First-principles data

Q: What does DFT (r2SCAN) give for Sc2AlP3 in No. 187 (under 5 GPa pressure)?
A: The lattice constant a is 3.621 Å, the lattice constant c is 9.251 Å, the density is 3.316 g/cm³, the mean distance to the nearest neighbour is 2.584 Å, the shortest distance from Al to its first shell of neighbours is 2.546 Å and the longest distance from Al to its first shell of neighbours is 2.546 Å.

Q: What does DFT (PBEsol) give for V2C in No. 164?
A: The volume is 10.6 Å³/atom.
Measurements on V2C (Pbcn) find a volume of 10.99 Å³/atom (diffraction).